Calculated properties

MnCoB2 (Pmc21), at 4 GPa / DFT (PBEsol) / volume per atom: 8 Å3/atom
Y4Ir7Pb6 (Im-3m), uniaxial [001] strain of +1% / hybrid DFT (HSE06) / electronic DOS in a window of about ±0.4 eV centered on the Fermi energy: 0.297 states/eV per atom / strain energy: 1.353 meV/atom / axial stress under uniaxial loading (tensile positive): 2.080 GPa
HgGeSe (Pmn2_1) / DFT (PBEsol) / formation enthalpy: -0.1 eV/atom
trirutile-type MgTa2O6, uniaxial [110] strain of +3% / r²SCAN+SOC / calculated band gap: 3.3 eV; vs measured: MgTa2O6 (P42/mnm): optical gap 4.28 eV (at an unstated temperature, from the absorption edge in transmission, on a single crystal)
MgAg2TiSe4 (I-4) / hybrid DFT (HSE06) (remark: doubtful) / electron effective mass: 0.98 m₀
F (I4/m), at 4 GPa / TASK / calculated Eg^dir: 3.905 eV
Sn7Te (Fm-3m) / DFT (PBEsol) / volume per atom: 27 Å3/atom
Ga3AlP3As (Pmm2) / GFN1-xTB (tight binding) / bulk elastic modulus: 66 GPa